First-principles data

[PBEsol] Na₅Ag₃Se₄ (space group P4̄3m, cubic): average volume per atom = 23.0 Å3/atom
[PET-OMat-S (machine-learned potential)] CoPt2Ni (space group Cmmm): average volume per atom = 13.4 Å3/atom
[PBE] inverse perovskite Ba3PbO (space group Pm-3m): average volume per atom = 34.2 Å3/atom [experiment: volume = 32.54 Å³/atom (diffraction)]
[PET-OMat-S (machine-learned potential)] YSc3AlInN6 (space group Pmm2): average volume per atom = 11.9 Å3/atom
[PW91] SnPb₂S₃ (space group Immm, orthorhombic): average volume per atom = 26.3 Å3/atom
[MEAM (force field)] rock-salt TiN: average volume per atom = 9.5 Å3/atom [experiment: volume = 9.51 Å³/atom (diffraction)]
[PBE] PbSnSe2 (space group P4/nmm): average volume per atom = 28.8 Å3/atom
[PET-OMAD-S (machine-learned potential)] ordered In₀.₅Al₀.₅N (space group Pna2₁, orthorhombic): average volume per atom = 12.7 Å3/atom
[PBEsol] YIn₂N₃ (space group Immm, orthorhombic): average volume per atom = 13.1 Å3/atom
[r2SCAN+D3(BJ)] ordered W₀.₅Mo₀.₅Se₂ (space group C2/m, monoclinic): average volume per atom = 20.5 Å3/atom
[PBE] Co3Ni5Ge5Si3 (space group Pm): average volume per atom = 13.0 Å3/atom
[PBE] zinc-blende BeSe: average volume per atom = 17.4 Å3/atom